Simulation summary

With DFT-PBEsol, we obtain for AgCuSn<sub>2</sub> [P-3m1, No. 164] a formation energy from the elements of -0.04 eV atom⁻¹.
With SevenNet-l3i5 (machine-learned potential), we obtain for Hf<sub>2</sub>TaC<sub>2</sub>N [P-3m1, No. 164] an elastic tensor component C<sub>44</sub> of 152.9 GPa, a polycrystalline Poisson's ratio ν (Hill average) of 0.280, a longitudinal sound velocity v<sub>l</sub> (polycrystalline) of 5.801 km/s, a transverse sound velocity v<sub>t</sub> of the polycrystalline aggregate of 3.208 km/s and a Debye temperature derived from elastic moduli of 466.8 K.
Calculations on rock-salt calcium monosulfide [Fm-3m, No. 225] (+1.6% biaxial strain parallel to (111)) with GW (G0W0 from LDA) yield a theoretical smallest valence-to-conduction band gap at the same k-point of 4.965 eV. In experiments on unstrained CaS (Fm-3m), the smallest direct gap is 5.34 eV.
Calculations on rock-salt barium monotelluride [Fm-3m, No. 225] with DFT-PBEsol yield a unit-cell parameter a of 6.949 Å, a density of 5.244 g cm⁻³, a mean nearest-neighbour distance of 3.474 Å, a d<sub>min</sub>(Te–first shell) of 3.474 Å and a distance from Te to its farthest first-shell neighbor of 3.474 Å. In experiments on it, a = 6.999 Å (NaCl (B1) type) and the density is 5.13 g/cm³ (298 K).
Calculations on wurtzite mercury(II) sulfide with PET-OMAD-S (machine-learned potential) yield a V/N of 25.3 A^3/atom. When HgS (F-43m) is measured, the volume is 25.05 Å³/atom (diffraction).
Calculations on wolfram (W) [Im-3m, No. 229] (-1% biaxial strain parallel to (001)) with spline MEAM (force field) yield a strain energy of 5.932 meV/atom and an average of the two in-plane principal stresses (tension taken as positive) of -5.964 GPa.
With Stillinger-Weber (force field), we obtain for Hg<sub>2</sub>TeSe [P-4m2, No. 115] a mixing enthalpy with respect to F-43m HgTe and F-43m HgSe of 8.210 meV/atom.
With DFT-r2SCAN, we obtain for Ca3NSb [Pm-3m] (-3% biaxial strain in the (111) plane) a theoretical smallest valence-to-conduction band gap at the same k-point of 0.579 eV.
Calculations on half-Heusler TiNiGe [F-43m, No. 216] with AM05 yield a hole effective mass (harmonic mean over directions) of 0.879 m0.
Calculations on In<sub>2</sub>AlN<sub>3</sub> [Imm2, No. 44] with r²SCAN+D4 yield a theoretical smallest valence-to-conduction band gap at the same k-point of 0.960 eV.
Calculations on zinc-blende aluminium arsenide (-1.6% biaxial strain parallel to (110)) with DFT-PBEsol (remark: doubtful: the result may have an error that comes from the set-up or the analysis) yield a m<sub>e</sub>* of 0.32 m0. Experiment gives unstrained AlAs (zinc blende, F-43m) an electron mass of 0.71 m_e (density-of-states).
Calculations on AuBiIn [F-43m, No. 216] with PET-OMat-S (machine-learned potential) yield a formation energy from the elements of -0.09 eV atom⁻¹.
With DFT-r2SCAN, we obtain for NaCl-type scandium monophosphide a DOS within ~0.2 eV of E<sub>F</sub> of 0.104 states/eV per atom, a G<sub>Hill</sub> of 69.86 GPa, a Hill Young's modulus E<sub>H</sub> of 170.8 GPa, an elastic tensor component C<sub>11</sub> of 227.9 GPa, an elastic tensor component C<sub>12</sub> of 39.72 GPa and an elastic tensor component C<sub>44</sub> of 57.15 GPa.
Calculations on cubic cadmium(II) telluride (+0.5% biaxial strain parallel to (001)) with PBE+D3(BJ) yield a theoretical electronic band gap of 0.80 eV. As measured, unstrained CdTe (zinc blende, F-43m) has a band gap of 1.5 eV.
With HSE06@PBE, we obtain for GeSi<sub>3</sub> [R3m, No. 160] a theoretical electronic band gap of 1.07 eV.
With PET-MAD-S 1.6 (machine-learned potential), we obtain for B<sub>2</sub>AsSb [P-4m2, No. 115] (+3.6% biaxial strain parallel to (001)) a V/N of 16.6 A^3/atom.
Calculations on defect chalcopyrite mercury gallium telluride with PET-OMAD-S (machine-learned potential) yield a bulk modulus of 29 GPa.
With DFT-r2SCAN, we obtain for L12 ScAl3 [Pm-3m] (at 5 GPa) a lowest zone-center optical phonon frequency (negative if imaginary) of 263.5 1/cm, an electron-phonon mass enhancement parameter λ of 0.180 and a mean free path of electrons at 300 K of 26.37 nm.
With PET-OMat-S (machine-learned potential), we obtain for tetragonal zirconium oxide (+3% biaxial strain parallel to (001)) a strain energy of 32.14 meV/atom and an average of the two in-plane principal stresses (tension taken as positive) of 14.09 GPa.
With GW (G0W0 from PBE), we obtain for antifluorite disodium telluride (-1.6% axial strain in the [110] direction) a theoretical electronic band gap of 3.49 eV.
Calculations on TaW<sub>3</sub> [Cmmm, No. 65] with DFT-PBEsol yield a V/N of 16.1 A^3/atom.
Calculations on RuCuTi2 [P4/mmm] with DFT-PBE yield a DOS within ~0.2 eV of E<sub>F</sub> of 0.937 states/eV per atom and an average electron speed at the Fermi level of 2.731 10⁵ m/s.
Calculations on TiMoN [I4<sub>1</sub>md, No. 109] with PET-OMat-S (machine-learned potential) yield a G<sub>Hill</sub> of 75.12 GPa, a Hill Young's modulus E<sub>H</sub> of 200.6 GPa, an elastic tensor component C<sub>11</sub> of 386.4 GPa, an elastic tensor component C<sub>12</sub> of 161.0 GPa, an elastic tensor component C<sub>13</sub> of 141.1 GPa and an elastic tensor component C<sub>33</sub> of 234.8 GPa.
With PBE+D3, we obtain for InAl<sub>2</sub>P<sub>2</sub>As [I-4m2, No. 119] a theoretical smallest valence-to-conduction band gap at the same k-point of 1.802 eV.